Compound	Space group	Functional	Remark	Calculated VBM–CBM gap [eV]	measured
Sr3Ga3N5	P-1	DD-r2SCANH with spin-orbit coupling	-	3.0	-
GdKO₈W₂	C2/c	hybrid DFT (HSE06)	-	5.2	band gap 4.3 eV (single crystal)
NiGe3S8F48	C2/m	hybrid DFT (HSE06)	-	4.0	-
Ag2SiSe2S	Cmc21	hybrid DFT (HSE06)	-	1.7	-
Ca2ZnN2	I4/mmm	DFT (r2SCAN)	-	1.0	band gap 1.6 eV (crystalline Ca2ZnN2, powder)
Cu2InAlSeS3	P1	hybrid DFT (HSE06)	-	1.9	-
O₁₂TeW₃	P1	hybrid DFT (HSE06)	-	3.3	-
HoKS₂	R3̄m	hybrid DFT (HSE06)	4f levels left out	3.3	-